DFT results

PBEsol run on HgCr2S4 (Fd-3m), -2% uniaxial strain along [110] finished: density = 5.506 g cm⁻³, mean nearest-neighbour distance = 2.393 angstrom, shortest S–X distance (X in the first shell) = 2.372 angstrom, longest center-to-vertex distance in the S coordination polyhedron = 2.491 angstrom, average transverse strain = 0.678 % [measured: unstrained HgCr2S4 (spinel, Fd-3m): density 5.32 g/cm³]
rev-vdW-DF2 run on Sn4C3Ge (P3m1), at 8 GPa finished: ΔV/V = -7.304 %
PBE run on Fe₂Ni₂N (P4/mmm, no. 123), (001) biaxial strain, ε∥ = +2.4%, ε⊥ = 0 finished: mean density of states in a window of roughly ±0.2 eV centred on EF = 0.911 states/eV per atom, spin polarisation in the vicinity of the Fermi level = -65.93 %, largest single-site spin moment (m_max) = 2.790 μB, strain energy per atom = 17.15 meV/atom, mean in-plane stress (negative in compression) = 9.989 GPa
PBE run on Cs₂TiGe₃O₉ (P6₃/m, no. 176), -0.75% (0001) biaxial strain finished: unit-cell edge length a = 7.263 angstrom, unit-cell parameter c = 10.59 angstrom, density = 4.636 g cm⁻³, mean nearest-neighbour distance = 1.953 angstrom, shortest O–X distance (X in the first shell) = 1.743 angstrom, longest center-to-vertex distance in the O coordination polyhedron = 1.820 angstrom [measured: unstrained Cs2TiGe3O9 (P63/m): a = 7.191, c = 10.36 Å (diffraction)]
PBE run on ZrHfO₄ (Cmmm, no. 65) finished: volume per atom = 12.9 Å³/atom
PBE+D3(BJ) run on SiC (P3m1), -1.5% biaxial strain in the (10-10) plane finished: mh* (harmonic average over directions) = 0.565 m_0 [measured: unstrained SiC (α, P63mc): hole mass 1 m_e (weighted average)]
PET-MAD-S 1.6 (machine-learned potential) run on YSc₂InN₄ (P4mm, no. 99) finished: K0 = 169 GPa
PET-OMat-S (machine-learned potential) run on Ga₃Al₄P₂As₅ (Cm, no. 8), -3% (010) biaxial strain finished: volume per atom = 21.9 Å³/atom